With DFT-PBEsol, we obtain for a (10-10)-oriented CaNi2Si surface (P63/mmc, hexagonal) (slab thickness = 3.4 Å) a work function Φ of 3.80 eV.
Calculations on HfZrO4 (P21) with DFT-PBE yield a min. internuclear distance of 2.044 Å.
Calculations on a sheet of Hf3S4Se2 (Cm) (1 layer) with PET-OMAD-S+D3(BJ) (machine-learned potential) yield a cleavage energy Ecl of 0.67 J/m2.
With DFT-PBEsol, we obtain for Fe2Ni (I4/mmm, tetragonal) a lattice constant a of 2.442 Å, a c of 10.94 Å, a mass per unit volume of 8.674 g cm⁻³, a nearest-neighbor distance averaged over all atoms of 2.442 Å and a min. internuclear distance of 2.442 Å.
With SCAN, we obtain for a (010)-oriented Ge3SSeTe surface (Cm, monoclinic) (slab thickness = 7.9 Å) a computed band gap of 0.87 eV.
With RPBE, we obtain for a (11-20)-oriented Pb2SeTe surface (R-3m, rhombohedral) (slab thickness = 9.0 Å) (remark: doubtful: it includes the strain energy of another functional's geometry) an E_surf of 0.12 J/m2.
With DFT (r2SCAN), we obtain for a (001)-oriented B1 cadmium(II) oxide surface (slab thickness = 7.1 Å) a nearest-neighbor distance averaged over all atoms of 2.355 Å, a film thickness measured between the outermost atomic centers of 4.734 Å and a min. internuclear distance of 2.347 Å.
Calculations on a (110)-oriented rock salt tin monoselenide surface (slab thickness = 10.5 Å) with PET-OMAD-S (machine-learned potential) yield an E_surf of 0.47 J/m2.
Calculations on the (11-20) surface of BeZn3S3Se (R3m) (9.4 Å film) with DFT-PBEsol yield an ionization potential of 5.90 eV.
Calculations on a (110)-oriented slab of CuZnO2 (t_film ≈ 8 Å, surface ∥ parent {110}_tet, Pb replacing the outermost Cu) with DFT-PBEsol yield a magnetic moment per atom of 0.12 μ_B/atom.
With HSE06@PBE, we obtain for a nanosheet of SnPS3 (R-3, rhombohedral) (2L) a computed Eg (direct) of 2.535 eV.
Calculations on CsKSiF6 (F-43m, cubic) with DFT-PBEsol yield an atomic volume of 17.4 Å³/atom.
Calculations on the (0001) surface of alpha-quartz SiO2 (P3221) (7.3 Å film) with DFT-PBEsol yield a nearest-neighbor distance averaged over all atoms of 1.586 Å, a film thickness measured between the outermost atomic centers of 6.443 Å and a min. internuclear distance of 1.519 Å.
With SevenNet-0 (machine-learned potential), we obtain for rock salt tin(II) sulfide (Fm-3m, cubic) an atomic volume of 25.0 Å³/atom. Experiment gives SnS (Fm-3m) a volume of 24.39 Å³/atom (diffraction).
With LDA+SOC, we obtain for a sheet of WReS4 (Cm) (2 layers) a DOS within ~0.2 eV of EF of 0.444 states/eV per atom.
With SevenNet-l3i5 (machine-learned potential), we obtain for a neutral Si-site vacancy (next to 1 Co, 3 Ni and 6 Si) in TiCoNiSi6 (P3m1, trigonal) (36-atom supercell, elemental reference states) a ΔEf of 1.56 eV.
With PBE+D3(BJ), we obtain for the (110) surface of tetragonal SiS2 (I-42d) (6.0 Å film) an ionization potential of 6.73 eV.
With DFT-PBEsol, we obtain for a (101)-oriented gadolinium oxyselenide surface (I4/mmm, tetragonal) (slab thickness = 3.6 Å) an ionization potential of 4.35 eV.
With DFT-PBE, we obtain for a neutral Pt-site vacancy (12-fold site) in Pt10AuAlP2 (Pmmm, orthorhombic) (simulation box of 28 atoms) a mean radial shift ⟨Δr⟩ of the defect's first neighbours (negative if inward) of -0.056 Å and a largest displacement magnitude among host-lattice atoms of 0.244 Å.
With DFT (r2SCAN), we obtain for HfWN2 (P-6m2, hexagonal) a lattice constant a of 2.931 Å and a c of 5.891 Å.
With DFT-PBE, we obtain for the (100) surface of TeO3 (Pnma) (7.9 Å film) a nearest-neighbor distance averaged over all atoms of 1.886 Å, a film thickness measured between the outermost atomic centers of 8.519 Å and a min. internuclear distance of 1.780 Å.
With TASK, we obtain for lithium metasilicate (Cmc21, orthorhombic) a computed largest energy gap near the Fermi level of 7.871 eV and a computed E_gap (HOMO-LUMO) of 7.871 eV.
With DFT-PBEsol, we obtain for Bi-site Sn in NiAs-type platinum monobismuthide (12.5% Sn-doped) a DOS within ~0.4 eV of EF of 0.447 states/eV per atom.
With DFT-PBE, we obtain for Ni3PtGeSi3 (Pm, monoclinic) an average distance between Ni and its 10 nearest neighbours of 2.560 Å and an average distance between Pt and its 10 nearest neighbours of 2.608 Å.
Calculations on a sheet of WMoSe4 (C2/m) (2 layers) with HSE06@PBE yield an electron affinity χ of 3.49 eV.
With DFT-PBE, we obtain for a neutral W vacancy in WIrO4 (I41md) (24-atom cell) a DOS within ~0.4 eV of EF of 0.396 states/eV per atom.
With PET-OMat-S (machine-learned potential), we obtain for In7As6Sb (R3m) a formation energy of -0.21 eV per atom.
With HSE06@PBE, we obtain for a nanosheet of WMoS4 (Pmmn, orthorhombic) (1L) an ionization potential of 5.99 eV.
With DFT-PBE, we obtain for Hf-site W in HfZrN2 (P4/mmm, tetragonal) (1 out of 8) a lattice constant a of 3.222 Å, a c of 4.556 Å, a doped-site bond distance d_avg, averaged over the 6 nearest neighbours of 2.300 Å and a relative change in volume per atom of -0.890 %.
Calculations on YSc6AlN8 (Fm-3m, cubic) with DFT-PBE yield a formation energy of -1.73 eV per atom.
Calculations on a neutral In-site vacancy in Ta6InSn (Pm-3, cubic) (simulation box of 32 atoms) with DFT-PBE yield a mean radial shift ⟨Δr⟩ of the defect's first neighbours (negative if inward) of -0.112 Å and a largest displacement magnitude among host-lattice atoms of 0.128 Å.
Calculations on N-site O (next to 3 Hf and 3 Zr) in Hf2Zr2CN3 (R3m, rhombohedral) (16.7% O-doped) with DFT-PBEsol yield a DOS within ~0.4 eV of EF of 0.315 states/eV per atom.